Experiment gives Ba2SnO4 (I4/mmm) a volume of 16.17 Å³/atom (diffraction). With r2SCAN+rVV10, we obtain for Ruddlesden-Popper dibarium stannate a volume of 16.2 Å3/atom.
Calculations on InYSe2 (space group No. 166) with rev-vdW-DF2 yield a volume of 28.2 Å3/atom.
Calculations on LiRb2PS4 (space group No. 15) with r²SCAN yield a volume of 27.9 Å3/atom.
Calculations on ThLaB2N2 (space group No. 11) with r²SCAN yield a volume of 13.8 Å3/atom.
With r2SCAN+D4, we obtain for NbMoSe (space group P4/nmm) a volume of 18.6 Å3/atom.
Calculations on PbZrB2O6 (space group No. 148) with r²SCAN yield a volume of 12.4 Å3/atom.
With PBEsol, we obtain for Ta2MgBaO6 (space group No. 146) a volume of 12.6 Å3/atom.
Calculations on Tc3TaC (space group No. 221) with r²SCAN yield a volume of 13.4 Å3/atom.
Experimentally, RbCl (Fm-3m) has a volume of 35.60 Å³/atom (diffraction). With PBEsol, we obtain for rubidium chloride (RbCl) (space group No. 216) a volume of 48.3 Å3/atom.
With r2SCANh, we obtain for In4As2Se3 (space group No. 44) a volume of 29.8 Å3/atom.
In experiments on BaClF (P4/nmm), the volume is 23.25 Å³/atom (diffraction). Calculations on matlockite-type barium fluoride chloride (space group No. 129) with r²SCAN yield a volume of 23.4 Å3/atom.
Calculations on RuY2Si2 (space group No. 12) with r²SCAN yield a volume of 19.8 Å3/atom.